| Compound | Space group | Theory | Remark | Result | experimental value |
|---|---|---|---|---|---|
| InSb | - | PET-OMATPES (a learned potential that was trained on r2SCAN), at its own relaxed structure and not DFT's | - | atomic volume 35 Å³ per atom | volume = 33.85 Å³/atom (diffraction) |
| FeAl$_{2}$O$_{4}$ | Fd$\bar{3}$m | BLYP | - | ΔE$_{f}$ -2.6 eV atom⁻¹ | formation enthalpy = -1966 kJ/mol |
| Cs$_{2}$CuCl$_{4}$ | Pnma | r2SCAN meta-GGA | - | E$_{coh}$ 3.14 eV atom⁻¹ | - |
| Nd$_{10}$OSe$_{14}$ | I4$_{1}$/acd | rVV10 | - | atomic volume 26 Å³ per atom | volume = 25.10 Å³/atom (293 K, diffraction) |
| shandite-type Co$_{3}$Sn$_{2}$S$_{2}$ | - | r2SCAN meta-GGA | - | magnetization M 0.1 μB/atom | saturation moment per atom = 0.1329 μB (shandite, magnetometry) |
| Tl$_{2}$BiP$_{2}$S$_{7}$ | C2/c | BEEF-vdW | - | lattice parameter a 23.734 Å; cell length b 6.881 Å; c lattice constant 19.422 Å; ∠(a, c) 120.60 ° | - |
| CsSnI$_{3}$ | Pnma | DFT-LDA | it relaxed far from the starting structure | ΔE$_{f}$ -0.9 eV atom⁻¹ | - |
| spinel ZnFe$_{2}$O$_{4}$ | Fd$\bar{3}$m | HSE06+D3 | - | C33 265 GPa; C44 102 GPa; C66 102 GPa | C44 = 75.9 GPa (single crystal, 0 K, ultrasound velocity) |